Computed values

LDA run on AlAsBN [R3m] finished: polycrystalline shear modulus in the Voigt-Reuss-Hill approximation = 106.2 GPa, aggregate Young's modulus Y (VRH) = 260.7 GPa, elastic modulus C11 = 348.6 GPa, elastic modulus C12 = 77.76 GPa, elastic modulus C13 = 54.22 GPa
PET-OMAD-S (machine-learned potential) run on K4Li4Te3S [I4mm] finished: polycrystalline shear modulus in the Voigt-Reuss-Hill approximation = 13.16 GPa, aggregate Young's modulus Y (VRH) = 32.17 GPa, max. Γ phonon freq. (computed cell) = 356.1 cm⁻¹, energy of mixing ΔE_mix (reference states: KLiTe and KLiS, both in space group P4/nmm) = 18.95 meV per atom, isotropic Poisson ratio (VRH) = 0.222, isotropic aggregate VP = 3.479 km s⁻¹
PBEsol run on zincblende gallium arsenide, (001) biaxial strain, ε = -1% finished: polycrystalline shear modulus in the Voigt-Reuss-Hill approximation = 43.35 GPa, aggregate Young's modulus Y (VRH) = 108.7 GPa, strain energy = 1.920 meV per atom, isotropic Poisson ratio (VRH) = 0.254, isotropic aggregate VP = 4.956 km s⁻¹ [experiment: unstrained GaAs (F-43m): shear modulus = 46.6 GPa, Young's modulus = 117 GPa, Poisson's ratio = 0.24, longitudinal speed of sound = 5.24 km/s]
PBEsol run on B1 magnesium sulfide finished: polycrystalline shear modulus in the Voigt-Reuss-Hill approximation = 55.17 GPa, aggregate Young's modulus Y (VRH) = 134.3 GPa, elastic modulus C11 = 154.3 GPa, elastic modulus C12 = 41.43 GPa, elastic modulus C44 = 54.33 GPa, isotropic Poisson ratio (VRH) = 0.217
PBEsol run on B3 beryllium sulfide finished: polycrystalline shear modulus in the Voigt-Reuss-Hill approximation = 66.04 GPa, aggregate Young's modulus Y (VRH) = 161.4 GPa, elastic modulus C11 = 159.8 GPa, elastic modulus C12 = 65.49 GPa, elastic modulus C44 = 82.80 GPa, max. Γ phonon freq. (computed cell) = 662.1 cm⁻¹
PET-OMAD-S (machine-learned potential) run on marcasite-type ruthenium diphosphide finished: polycrystalline shear modulus in the Voigt-Reuss-Hill approximation = 115.7 GPa, aggregate Young's modulus Y (VRH) = 286.2 GPa, isotropic Poisson ratio (VRH) = 0.237, isotropic aggregate VP = 7.291 km s⁻¹, S-wave velocity of the polycrystalline material = 4.279 km s⁻¹, elastic-constant Debye temperature TD = 582.0 K
PBEsol run on ordered Ga0.5Al0.5N [R3m], -1% uniaxial strain parallel to [1-100] finished: polycrystalline shear modulus in the Voigt-Reuss-Hill approximation = 111.2 GPa, aggregate Young's modulus Y (VRH) = 281.3 GPa, strain energy = 1.068 meV per atom, uniaxial normal stress (compression negative) = -2.907 GPa, isotropic Poisson ratio (VRH) = 0.265
PBEsol run on ordered Sc0.5In0.5N [R3m], +2.25% uniaxial strain parallel to [11-20] finished: polycrystalline shear modulus in the Voigt-Reuss-Hill approximation = 45.74 GPa, aggregate Young's modulus Y (VRH) = 123.5 GPa, strain energy = 3.000 meV per atom, uniaxial normal stress (compression negative) = 2.928 GPa, isotropic Poisson ratio (VRH) = 0.350
PBE run on rocksalt tin telluride [Fm-3m], 6 GPa finished: polycrystalline shear modulus in the Voigt-Reuss-Hill approximation = 33.92 GPa, aggregate Young's modulus Y (VRH) = 87.03 GPa, elastic modulus C11 = 183.8 GPa, elastic modulus C12 = 8.19 GPa, elastic modulus C44 = 15.66 GPa, isotropic Poisson ratio (VRH) = 0.283 [experiment: SnTe (Fm-3m) at ambient pressure: shear modulus = 20.8 GPa (isotropic average of measured elastic constants), Young's modulus = 51.2 GPa (ultrasonic pulse echo), C11 = 112.5 GPa (298 K), C12 = 7.5 GPa (298 K), C44 = 11.72 GPa (298 K), Poisson's ratio = 0.267 (isotropic average of measured elastic constants)]
PBEsol run on defect chalcopyrite cadmium aluminum selenide finished: polycrystalline shear modulus in the Voigt-Reuss-Hill approximation = 20.12 GPa, aggregate Young's modulus Y (VRH) = 51.01 GPa, elastic modulus C11 = 53.65 GPa, elastic modulus C12 = 23.56 GPa, elastic modulus C13 = 30.91 GPa, elastic modulus C33 = 52.27 GPa
EAM (force field) run on TaTiMo2 [Fm-3m] finished: polycrystalline shear modulus in the Voigt-Reuss-Hill approximation = 86.33 GPa, aggregate Young's modulus Y (VRH) = 227.0 GPa, elastic modulus C11 = 295.9 GPa, elastic modulus C12 = 158.6 GPa, elastic modulus C44 = 100.6 GPa, isotropic Poisson ratio (VRH) = 0.315
PET-OMAD-S (machine-learned potential) run on B1 potassium fluoride, 15 GPa finished: polycrystalline shear modulus in the Voigt-Reuss-Hill approximation = 21.94 GPa, aggregate Young's modulus Y (VRH) = 61.21 GPa, elastic modulus C11 = 219.5 GPa, elastic modulus C12 = 35.92 GPa, elastic modulus C44 = 3.21 GPa, isotropic Poisson ratio (VRH) = 0.395 [experiment: KF (Fm-3m) at ambient pressure: shear modulus = 16.4 GPa, Young's modulus = 41 GPa, C11 = 64.9 GPa (single crystal, 300 K), C12 = 14.27 GPa (single crystal, 298 K), C44 = 12.5 GPa (single crystal, 300 K), Poisson's ratio = 0.28]
PET-OMAD-S (machine-learned potential) run on B2 AuY [Pm-3m] finished: polycrystalline shear modulus in the Voigt-Reuss-Hill approximation = 34.43 GPa, aggregate Young's modulus Y (VRH) = 91.50 GPa, elastic modulus C11 = 129.0 GPa, elastic modulus C12 = 69.13 GPa, elastic modulus C44 = 37.78 GPa, isotropic Poisson ratio (VRH) = 0.329
PET-OMAD-S (machine-learned potential) run on ordered Hg0.5Zn0.5Te [P3m1] finished: polycrystalline shear modulus in the Voigt-Reuss-Hill approximation = 15.74 GPa, aggregate Young's modulus Y (VRH) = 42.10 GPa, elastic modulus C11 = 63.42 GPa, elastic modulus C12 = 35.28 GPa, elastic modulus C13 = 27.99 GPa, elastic modulus C33 = 80.31 GPa
PBEsol run on fluorite-type lead fluoride finished: polycrystalline shear modulus in the Voigt-Reuss-Hill approximation = 24.18 GPa, aggregate Young's modulus Y (VRH) = 65.63 GPa, elastic modulus C11 = 112.8 GPa, elastic modulus C12 = 58.46 GPa, elastic modulus C44 = 22.37 GPa [experiment: shear modulus = 22.97 GPa (fluorite, single crystal, 300 K, Hill average of single-crystal constants, ultrasonic pulse), Young's modulus = 60.6 GPa (β), C11 = 88.8 GPa (cubic, single crystal, 300 K), C12 = 47.2 GPa (fluorite, single crystal), C44 = 24.54 GPa (cubic, single crystal, 300 K)]
PBEsol run on strontium magnesium antimonide (SrMg2Sb2) [C2/m] finished: polycrystalline shear modulus in the Voigt-Reuss-Hill approximation = 26.97 GPa, aggregate Young's modulus Y (VRH) = 66.31 GPa, max. Γ phonon freq. (computed cell) = 273.1 cm⁻¹, isotropic Poisson ratio (VRH) = 0.229, isotropic aggregate VP = 4.252 km s⁻¹, S-wave velocity of the polycrystalline material = 2.520 km s⁻¹
PBE run on rocksalt rubidium iodide finished: polycrystalline shear modulus in the Voigt-Reuss-Hill approximation = 4.84 GPa, aggregate Young's modulus Y (VRH) = 12.40 GPa, elastic modulus C11 = 21.81 GPa, elastic modulus C12 = 3.20 GPa, elastic modulus C44 = 3.03 GPa [experiment: shear modulus = 5.02 GPa (rock salt, 300 K, Hill average of measured single-crystal constants, ultrasonic pulse), Young's modulus = 13 GPa (polycrystal, 298 K), C11 = 25.56 GPa (cubic, single crystal, 300 K), C12 = 3.75 GPa (rock salt, single crystal), C44 = 2.81 GPa (single crystal, 240 K)]
PBEsol run on lutetium indium oxide (LuInO3) [R-3c] finished: polycrystalline shear modulus in the Voigt-Reuss-Hill approximation = 51.89 GPa, aggregate Young's modulus Y (VRH) = 138.2 GPa, elastic modulus C11 = 255.8 GPa, elastic modulus C12 = 160.2 GPa, elastic modulus C13 = 86.76 GPa
PET-OMAD-S (machine-learned potential) run on hcp ruthenium, 9 GPa finished: polycrystalline shear modulus in the Voigt-Reuss-Hill approximation = 210.9 GPa, aggregate Young's modulus Y (VRH) = 530.0 GPa, elastic modulus C11 = 645.4 GPa, elastic modulus C12 = 197.3 GPa, elastic modulus C13 = 219.0 GPa, elastic modulus C33 = 705.0 GPa [experiment: Ru (P63/mmc) at ambient pressure: Young's modulus = 410 GPa (polycrystal, as cast), C13 = 168 GPa; Ru (hcp, P63/mmc) at ambient pressure: shear modulus = 171 GPa (298 K, approximate), C12 = 187.8 GPa, C33 = 633.7 GPa (single crystal, 173 K); Ru (hexagonal, P63/mmc) at ambient pressure: C11 = 576.3 GPa (single crystal, 293 K, ultrasonic)]
PET-OMAD-S (machine-learned potential) run on zincblende indium antimonide [F-43m] finished: polycrystalline shear modulus in the Voigt-Reuss-Hill approximation = 23.44 GPa, aggregate Young's modulus Y (VRH) = 60.59 GPa, elastic modulus C11 = 69.50 GPa, elastic modulus C12 = 38.18 GPa, elastic modulus C44 = 30.72 GPa, isotropic Poisson ratio (VRH) = 0.292 [experiment: shear modulus = 24.2 GPa (zincblende, isotropic polycrystal average), Young's modulus = 61.9 GPa (zincblende, isotropic polycrystal average), C11 = 68.47 GPa (zincblende, 298 K), C12 = 36.7 GPa (zincblende, 298 K), C44 = 30.2 GPa (single crystal, 300 K), Poisson's ratio = 0.298 (isotropic average of measured elastic constants)]
PET-OMAD-S (machine-learned potential) run on FHK2 [P4/mmm] finished: polycrystalline shear modulus in the Voigt-Reuss-Hill approximation = 13.91 GPa, aggregate Young's modulus Y (VRH) = 34.07 GPa, max. Γ phonon freq. (computed cell) = 702.5 cm⁻¹, energy of mixing ΔE_mix (reference states: KF and KH, both in space group Fm-3m) = 6.196 meV per atom, isotropic Poisson ratio (VRH) = 0.225, isotropic aggregate VP = 4.376 km s⁻¹
PET-OMAD-S (machine-learned potential) run on yttrium lead sulfide (YPbS2) [P4/mmm] finished: polycrystalline shear modulus in the Voigt-Reuss-Hill approximation = 24.17 GPa, aggregate Young's modulus Y (VRH) = 65.48 GPa, max. Γ phonon freq. (computed cell) = 217.6 cm⁻¹, energy of mixing ΔE_mix (reference states: YS and PbS, both in space group Fm-3m) = 113.7 meV per atom, isotropic Poisson ratio (VRH) = 0.354
PET-OMAD-S (machine-learned potential) run on rocksalt scandium antimonide [Fm-3m] finished: polycrystalline shear modulus in the Voigt-Reuss-Hill approximation = 36.36 GPa, aggregate Young's modulus Y (VRH) = 92.59 GPa, elastic modulus C11 = 166.9 GPa, elastic modulus C12 = 18.56 GPa, elastic modulus C44 = 21.57 GPa, isotropic Poisson ratio (VRH) = 0.273
PET-OMAD-S (machine-learned potential) run on elpasolite Cs2F6NaSc [Fm-3m] finished: polycrystalline shear modulus in the Voigt-Reuss-Hill approximation = 20.54 GPa, aggregate Young's modulus Y (VRH) = 52.27 GPa, elastic modulus C11 = 60.65 GPa, elastic modulus C12 = 27.06 GPa, elastic modulus C44 = 23.50 GPa, isotropic Poisson ratio (VRH) = 0.272